Compound	Space group	System	experiment	Theory	Computed Eg (direct) [eV]
HfSSe	C2/m	+1.2% [010]/[100] shear strain	-	GW (G₀W₀@PBE)	1.115
YGa3O6	R3	-	-	r2SCAN+D3(BJ)	3.955
GeSi₂N₄	P2₁/m	ε_[001] = +1%, uniaxial	-	DFT-PBE	3.521
ScGe2SbTe5	P3m1	-	-	DFT-HSE06	0.646
W₃HfS₈	P6̄m2	-	-	GFN1-xTB (tight binding)	0.502
WMoSe4	P-6m2	+1.2% biaxial strain in the (0001) plane	unstrained WMoSe4 (alloy, P63/mmc): smallest direct gap 1.6 eV (80 K, reflectance)	DFT (LDA)	1.220
ZrSn3S8	P-3m1	-	-	DFT-HSE06	2.236
GeZrO4	P-4m2	-	-	PBE0	3.322
Pb₂InNbO₆	Pmm2	-	-	DFT-PBE	2.411
Cd4SSe3	P3m1	-	-	PBE0@PBE	2.183
Mo2SSe3	P3m1	+1.5% biaxial strain in the (0001) plane, other dimensions held	-	GW (G₀W₀@PBE)	1.503
tetragonal WO3	P4/ncc	at 8 GPa	WO3 (P21/c) at ambient pressure: smallest direct gap 3.5 eV (direct optical gap, photoelectrochemical)	HSE06@PBE	2.980